RPBE run on Pt3PdSi4 in Pm finished: computed band gap E_g = 0.00 eV
LAK run on ScN, thin (001)-oriented layer, about 11 Å thick, with In for the outermost Sc finished: valence band maximum below the vacuum level = 4.01 eV
GGA-PBEsol run on ordered FeSe0.25S0.75, nanosheet finished: computed band gap E_g = 0.00 eV
r²SCAN run on Cd4Zn2Te3S3 in C2 finished: cell volume per atom = 27.8 Å3/atom
PBEsol+D3(BJ) run on w-AlN finished: computed minimum direct band gap = 4.283 eV; vs expt.: band gap = 6.2 eV (adamantine, 300 K)
r²SCAN run on Cd2HgSeTe2(11-20) surface in P3m1, 9.0 Å film finished: computed band gap E_g = 1.47 eV
GGA-PBE run on Y2CH2 in P-3m1, boron replacing carbon, 1 in 6 finished: D(E) averaged from about 0.4 eV below to about 0.4 eV above E_F = 0.321 states/eV per atom
GGA-PBE run on TiVSi4 in P2/c finished: minimum atomic pair distance r_min = 2.465 angstrom
GGA-PBEsol run on Ge2SiC(11-20) surface in R3m, 7.1 Å film (remark: doubtful: it includes the strain energy of another functional's geometry) finished: surface energy γ = 0.97 J/m2
GGA-PBE run on rock-salt VC in Fm-3m finished: cell volume per atom = 9.0 Å3/atom; vs expt.: volume = 9.14 Å³/atom (diffraction)
RPBE run on B27 TiSi (remark: doubtful: it includes the strain energy of another functional's geometry) finished: formation energy = -0.71 eV per atom; vs expt.: formation enthalpy = -143 kJ/mol (mass spectrometry)
LDA run on monoclinic Cu2SnS3, zinc replacing copper (site 1 of 2), 25% Zn finished: computed HOMO-LUMO energy gap ΔE_HL = 0.000 eV
r²SCAN run on wurtzite ZnS in P63mc, (10-10) surface, 13.1 Å film finished: surface energy γ = 0.50 J/m2
GGA-PBE run on Bi2Te3-type In2Te3 in R-3m, sheet, 3 layers finished: computed band gap E_g = 0.00 eV; vs expt.: bulk In2Te3 (F-43m): band gap = 1.2 eV
r²SCAN run on In16O23N in P1 finished: length of lattice vector a = 7.866 angstrom, length of lattice vector b = 7.878 angstrom, lattice parameter c = 8.009 angstrom
LAK run on SnPbSeTe(100) surface in P4/nmm, 6.6 Å film (remark: doubtful: it includes the strain energy of another functional's geometry) finished: surface energy γ = 0.32 J/m2
LDA run on orthorhombic TiNiSi in Pnma, (001) surface, 7.0 Å film finished: D(E) averaged from about 0.2 eV below to about 0.2 eV above E_F = 1.030 states/eV per atom
WC run on 2H-WSSe, nanosheet, 1 layer finished: computed minimum direct band gap = 1.722 eV; vs expt.: WSSe (alloy, P63/mmc): optical gap = 1.77 eV (1 layer, micro-photoluminescence peak)
LDA run on ordered Ge1.5Si1.5N4 in R3, gallium replacing silicon, 1 in 6 finished: total magnetization of the cell = 0.991 μ_B, largest single-site spin moment (m_max) = 0.048 μ_B
GGA-PBEsol run on rock-salt LaSb in Fm-3m finished: D(E) averaged from about 0.4 eV below to about 0.4 eV above E_F = 0.196 states/eV per atom
GGA-PBE run on CoFe(100) surface in C2/m, 4.2 Å film finished: workfunction = 3.93 eV
WC run on Ti2Cu in I4/mmm, (001) surface, 21.2 Å film finished: D(E) averaged from about 0.2 eV below to about 0.2 eV above E_F = 1.185 states/eV per atom
LDA run on In3GaSe4 in I422 (remark: doubtful: it includes the strain energy of another functional's geometry) finished: E_mix (ref. InSe and GaSe, both I4/mcm) = 35.86 meV per atom
PBE+D3(BJ) run on SbOBr in P4/nmm finished: length of lattice vector a = 3.809 angstrom, lattice parameter c = 8.198 angstrom
PBEsol+D3(BJ) run on Li2MgPb in Fm-3m, neutral Mg vacancy, 32-atom cell (remark: doubtful) finished: D(E) averaged from about 0.4 eV below to about 0.4 eV above E_F = 0.264 states/eV per atom
HSE06@PBE run on LiBiAlTaO6 in P4mm finished: computed band gap E_g = 3.69 eV
r²SCAN run on BNbO4(110) surface in I41/amd, 8.7 Å film finished: valence band maximum below the vacuum level = 8.21 eV
LDA run on sudovikovite (PtSe2), nanosheet, 3 layers finished: cleavage energy = 0.43 J/m2
GGA-PBEsol run on ordered Hf0.5Zr0.5N in P-6m2 finished: cell volume per atom = 11.6 Å3/atom
WC run on AlB2N3(100) surface in I-4m2, 4.1 Å film (remark: doubtful: it includes the strain energy of another functional's geometry) finished: surface energy γ = 2.90 J/m2
r2SCAN+rVV10 run on SnPS3 in R-3, nanosheet, 1 layer finished: E_vac − E_CBM = 4.04 eV
r²SCAN run on Y3Au2(100) surface in P4/mbm, 8.0 Å film finished: D(E) averaged from about 0.2 eV below to about 0.2 eV above E_F = 1.113 states/eV per atom